{"compound": "VPF", "space_group": "Cmmm", "method": "MACE-MPA-0 (machine-learned potential)", "remark": "not the ground state; doubtful: it relaxed to a cell whose proportions differ from the given one's by over 8%", "volume [Å^3/atom]": 17}
{"compound": "rhodium (Rh)", "observed": "shear modulus = 150 GPa (fcc), Young's modulus = 379 GPa (fcc), C11 = 412.6 GPa (single crystal, 300 K), C12 = 194 GPa (fcc, 300 K)", "method": "LAK", "density of states N(E) averaged over approximately EF ± 0.2 eV [states/eV per atom]": 1.372, "average Fermi velocity [10⁵ m/s]": 5.860, "polycrystalline shear modulus in the Voigt-Reuss-Hill approximation [GPa]": 140.4, "isotropic Young's modulus in the Voigt–Reuss–Hill (VRH) scheme [GPa]": 351.2, "elastic tensor component C11 [GPa]": 362.8, "elastic tensor component C12 [GPa]": 170.1}